First-principles data

When B3 BeSe is calculated with DFT-PBEsol, the lattice constant a is 5.135 Å, the density is 4.317 g/cm³, the mean distance to the nearest neighbour is 2.223 Å and the mean distance from Se to its 4 nearest neighbours is 2.223 Å. When it is measured, a = 5.13 Å (sphalerite) and the density is 4.315 g/cm³ (sphalerite).

When rock-salt HfN (Fm-3m) (at 20 GPa) is calculated with DFT-PBEsol, the lattice constant a is 4.410 Å, the density is 14.91 g/cm³, the mean distance to the nearest neighbour is 2.205 Å, the shortest distance from N to its first shell of neighbours is 2.205 Å, the longest distance from N to its first shell of neighbours is 2.205 Å and the change in volume is -5.984 %. When HfN (B1 (NaCl), Fm-3m) at ambient pressure is measured, a = 4.524 Å. When HfN (cubic, Fm-3m) at ambient pressure is measured, the density is 13.8 g/cm³ (298 K).

We ran DFT-PBEsol on antifluorite Li2S (Fm-3m) and found that its lattice constant a is 5.655 Å, its density is 1.688 g/cm³, its mean distance to the nearest neighbour is 2.449 Å and its mean distance from S to its 8 nearest neighbours is 2.449 Å. When Li2S (Fm-3m) is measured, a = 5.7 Å (fluorite) and the density is 1.66 g/cm³.

We ran DFT-PBEsol on bcc V (6 GPa) and found that its lattice constant a is 2.931 Å, its density is 6.716 g/cm³, its mean distance to the nearest neighbour is 2.539 Å, its shortest distance from V to its first shell of neighbours is 2.539 Å, its longest distance from V to its first shell of neighbours is 2.539 Å and its change in volume is -2.848 %. In the lab, V (bcc, Im-3m) at ambient pressure shows a = 3.03 Å. In the lab, V (cubic, Im-3m) at ambient pressure shows a density of 6 g/cm³.

We ran DFT-PBEsol on wurtzite ZnS (#186) (under uniaxial strain of +0.5% in the [0001] direction) and found that its lattice constant a is 3.774 Å, its lattice constant c is 6.233 Å, its density is 4.210 g/cm³, its mean distance to the nearest neighbour is 2.318 Å, its shortest distance from Zn to its first shell of neighbours is 2.318 Å and its longest distance from Zn to its first shell of neighbours is 2.325 Å. As measured, unstrained ZnS (wurtzite 2H, P63mc) has a density of 4.09 g/cm³ (X-ray density). As measured, unstrained ZnS (wurtzite, P63mc) has a = 3.82, c = 6.25 Å.

We ran DFT-PBEsol on K2NiF4-type Ba2SnO4 (3 GPa) and found that its lattice constant a is 4.115 Å, its lattice constant c is 13.07 Å, its density is 6.864 g/cm³, its mean distance to the nearest neighbour is 2.202 Å, its shortest distance from Sn to its first shell of neighbours is 2.058 Å and its longest distance from Sn to its first shell of neighbours is 2.066 Å. In the lab, Ba2SnO4 (I4/mmm) shows a density of 6.4 g/cm³ (nanostructure, experimental, nanocrystalline powder, hydrostatic in toluene). In the lab, Ba2SnO4 (I4/mmm) at ambient pressure shows a = 4.143 Å (neutron powder diffraction).

When LaB6 (lanthanum boride) (#221) is calculated with DFT-r2SCAN, the lattice constant a is 4.153 Å, the density is 4.725 g/cm³ and the mean distance to the nearest neighbour is 1.860 Å. When it is measured, a = 4.156 Å (cubic hexaboride) and the density is 4.72 g/cm³ (cubic, CsCl type).

We ran DFT-PBEsol on face-centered tetragonal In (remark: doubtful: the cell's symmetry or starting geometry may have kept it from a lower structure) and found that its lattice constant a is 3.376 Å, its lattice constant c is 4.491 Å, its mean distance to the nearest neighbour is 3.277 Å, its shortest distance from In to its first shell of neighbours is 3.277 Å and its longest distance from In to its first shell of neighbours is 3.376 Å. When In (I4/mmm) is measured, a = 3.253, c = 4.947 Å (In type, tI2, 298 K).

We ran DFT-r2SCAN on ordered Si0.5Ge0.5 (#164) (under uniaxial strain of +3.6% in the [0001] direction) and found that its lattice constant a is 3.891 Å, its lattice constant c is 6.692 Å, its density is 3.811 g/cm³, its mean distance to the nearest neighbour is 2.410 Å, its shortest distance from Ge to its first shell of neighbours is 2.432 Å and its longest distance from Ge to its first shell of neighbours is 2.476 Å.

When Ag is calculated with DFT-PBEsol, the lattice constant a is 4.051 Å, the density is 10.78 g/cm³ and the mean distance to the nearest neighbour is 2.864 Å. In experiments on it, a = 4.08 Å (photographic X-ray diffraction) and the density is 10.5 g/cm³ (cubic close-packed).

We ran DFT-PBEsol on MgMoN2 (P63/mmc) (at 4 GPa) and found that its lattice constant a is 2.886 Å, its lattice constant c is 10.45 Å, its density is 6.536 g/cm³, its mean distance to the nearest neighbour is 2.109 Å, its shortest distance from Mg to its first shell of neighbours is 2.133 Å and its longest distance from Mg to its first shell of neighbours is 2.133 Å. When MgMoN2 (P63/mmc) at ambient pressure is measured, a = 2.911, c = 10.55 Å (298 K, diffraction).

When delta-AuSn (P63/mmc) (+3% biaxial strain in the (11-20) plane) is calculated with DFT-PBEsol, the lattice constant a is 4.391 Å, the lattice constant c is 5.707 Å, the density is 11.42 g/cm³, the mean distance to the nearest neighbour is 2.861 Å, the shortest distance from Au to its first shell of neighbours is 2.853 Å and the longest distance from Au to its first shell of neighbours is 2.880 Å. Experiment gives unstrained AuSn (NiAs type, P63/mmc) a = 4.32 Å. Experiment gives unstrained AuSn (P63/mmc) a density of 11.833 g/cm³ (287.8 K, specific gravity of alloy at this composition).

When ordered Ga0.5Al0.5P (#115) is calculated with DFT-PBEsol, the lattice constant a is 3.859 Å, the lattice constant c is 5.450 Å, the density is 3.246 g/cm³ and the mean distance to the nearest neighbour is 2.361 Å.

We ran DFT-PBEsol on GaSb (gallium antimonide) (under uniaxial strain of +1.5% in the [111] direction) and found that its lattice constant a is 6.128 Å, its density is 5.529 g/cm³, its mean distance to the nearest neighbour is 2.649 Å, its shortest distance from Sb to its first shell of neighbours is 2.649 Å, its longest distance from Sb to its first shell of neighbours is 2.667 Å and its mean transverse strain is -0.286 %. Measurements on unstrained GaSb (zincblende, F-43m) find a = 6.12 Å (293 K) and a density of 5.6 g/cm³ (300 K).

When HfTiC (Cmmm) is calculated with DFT-PBEsol, the lattice constant a is 7.003 Å, the lattice constant b is 7.639 Å, the lattice constant c is 3.228 Å, the density is 9.169 g/cm³ and the mean distance to the nearest neighbour is 2.160 Å.

We ran DFT-PBEsol on tetragonal LaC2 (#139) and found that its lattice constant a is 3.892 Å, its lattice constant c is 6.529 Å, its density is 5.472 g/cm³, its mean distance to the nearest neighbour is 1.735 Å, its shortest distance from La to its first shell of neighbours is 2.617 Å and its longest distance from La to its first shell of neighbours is 2.827 Å. In experiments on it, a = 3.934, c = 6.572 Å (diffraction) and the density is 5.3 g/cm³ (C11 type, tetragonal).

When LiScS2 (R-3m) (+2.25% uniaxial strain along [1-100]) is calculated with DFT-PBEsol, the lattice constant a is 3.704 Å, the lattice constant c is 17.89 Å, the density is 2.756 g/cm³, the mean distance to the nearest neighbour is 2.571 Å, the shortest distance from S to its first shell of neighbours is 2.558 Å and the longest distance from S to its first shell of neighbours is 2.656 Å. In the lab, unstrained LiScS2 (R-3m) shows a = 3.687 Å (powder diffraction).

We ran DFT-PBEsol on xenotime YPO4 (#141) and found that its lattice constant a is 6.883 Å, its lattice constant c is 6.006 Å, its density is 4.292 g/cm³, its mean distance to the nearest neighbour is 1.673 Å and its mean distance from Y to its 8 nearest neighbours is 2.331 Å. Measurements on YPO4 (I41/amd) find a = 6.885, c = 5.982 Å and a density of 4.25 g/cm³ (xenotime).

When Ta2WCN2 (#187) is calculated with DFT-PBEsol, the lattice constant a is 2.926 Å, the lattice constant c is 8.592 Å, the density is 15.27 g/cm³ and the mean distance to the nearest neighbour is 2.183 Å.

When CoAl (R-3m) is calculated with DFT-PBEsol, the lattice constant a is 3.991 Å, the lattice constant c is 4.891 Å, the density is 6.345 g/cm³, the mean distance to the nearest neighbour is 2.444 Å and the mean distance from Co to its 8 nearest neighbours is 2.444 Å. As measured, CoAl (Pm-3m) has a density of 6.04 g/cm³ (given as specific gravity).

We ran DFT-PBEsol on wurtzite BN and found that its lattice constant a is 2.542 Å, its lattice constant c is 4.205 Å, its density is 3.501 g/cm³, its mean distance to the nearest neighbour is 1.560 Å and its mean distance from N to its 4 nearest neighbours is 1.564 Å. Experimentally, it has a = 2.55, c = 4.219 Å (wurtzite, before annealing) and a density of 3.48 g/cm³ (wurtzite, 300 K).

When hexagonal WC ((0001) biaxial strain, ε = +3%) is calculated with DFT-PBEsol, the lattice constant a is 2.985 Å, the lattice constant c is 2.797 Å, the density is 15.06 g/cm³, the mean distance to the nearest neighbour is 2.220 Å, the shortest distance from C to its first shell of neighbours is 2.220 Å and the longest distance from C to its first shell of neighbours is 2.220 Å. Experiment gives unstrained WC (P-6m2) a = 2.906, c = 2.836 Å (298 K, grains in Co-bonded hard alloy, nitrided, X-ray diffraction) and a density of 15.8 g/cm³ (ceramic, sintered).

When AuCu3-type YSn3 (#221) is calculated with DFT-PBEsol, the lattice constant a is 4.645 Å, the density is 7.373 g/cm³ and the mean distance to the nearest neighbour is 3.285 Å. When it is measured, a = 4.667 Å (experimental value quoted from Kawashima et al.).

When D022 VAl3 (under uniaxial strain of +3% in the [110] direction) is calculated with DFT-r2SCAN, the lattice constant a is 3.798 Å, the lattice constant c is 8.197 Å, the density is 3.706 g/cm³, the mean distance to the nearest neighbour is 2.644 Å, the shortest distance from V to its first shell of neighbours is 2.644 Å and the longest distance from V to its first shell of neighbours is 2.794 Å. As measured, unstrained VAl3 (D022, I4/mmm) has a = 3.78, c = 8.321 Å.

We ran DFT-r2SCAN on α-GeTe (#160) ((0001) biaxial strain, ε = -0.8%) and found that its lattice constant a is 4.153 Å, its lattice constant c is 11.12 Å, its density is 6.004 g/cm³, its mean distance to the nearest neighbour is 2.804 Å, its shortest distance from Ge to its first shell of neighbours is 2.804 Å and its longest distance from Ge to its first shell of neighbours is 3.290 Å. Measurements on unstrained GeTe (R3m) find a = 4.163 Å (powder X-ray diffraction) and a density of 6.14 g/cm³.

When Li3Sb (Fm-3m) is calculated with DFT-r2SCAN, the lattice constant a is 6.532 Å, the density is 3.398 g/cm³, the mean distance to the nearest neighbour is 2.828 Å, the shortest distance from Sb to its first shell of neighbours is 2.828 Å and the longest distance from Sb to its first shell of neighbours is 2.828 Å. Experimentally, it has a = 6.572 Å (β, BiF3 type, low-temperature phase, below 923 K) and a density of 3.34 g/cm³ (β, X-ray density).

We ran DFT-PBEsol on ZnSe (zinc selenide) and found that its lattice constant a is 5.638 Å, its density is 5.350 g/cm³, its mean distance to the nearest neighbour is 2.441 Å, its shortest distance from Zn to its first shell of neighbours is 2.441 Å and its longest distance from Zn to its first shell of neighbours is 2.441 Å. Measurements on it find a = 5.671 Å (cubic) and a density of 5.27 g/cm³ (Irtran 4).

We ran DFT-PBEsol on ZnSiN2 (#156) ((0001) biaxial strain, ε = -1%) and found that its lattice constant a is 3.010 Å, its lattice constant c is 5.230 Å, its density is 4.915 g/cm³, its mean distance to the nearest neighbour is 1.773 Å, its shortest distance from Zn to its first shell of neighbours is 1.931 Å and its longest distance from Zn to its first shell of neighbours is 2.075 Å.

When Hf2ZrC3 (hafnium zirconium carbide) (#164) is calculated with DFT-PBEsol, the lattice constant a is 3.272 Å, the lattice constant c is 8.014 Å, the density is 10.82 g/cm³ and the mean distance to the nearest neighbour is 2.310 Å.

We ran DFT-PBEsol on L12 YPd3 and found that its lattice constant a is 4.058 Å, its density is 10.15 g/cm³ and its mean distance to the nearest neighbour is 2.869 Å. Experiment gives it a = 4.069 Å.

When delafossite CuRhO2 is calculated with DFT-PBEsol, the lattice constant a is 3.071 Å, the lattice constant c is 16.95 Å, the density is 7.143 g/cm³ and the mean distance to the nearest neighbour is 1.879 Å. As measured, it has a = 3.075, c = 17.165 Å (diffraction).

When TiMoN2 (titanium molybdenum nitride) (#187) is calculated with DFT-PBEsol, the lattice constant a is 2.841 Å, the lattice constant c is 5.528 Å, the density is 7.386 g/cm³ and the mean distance to the nearest neighbour is 2.137 Å.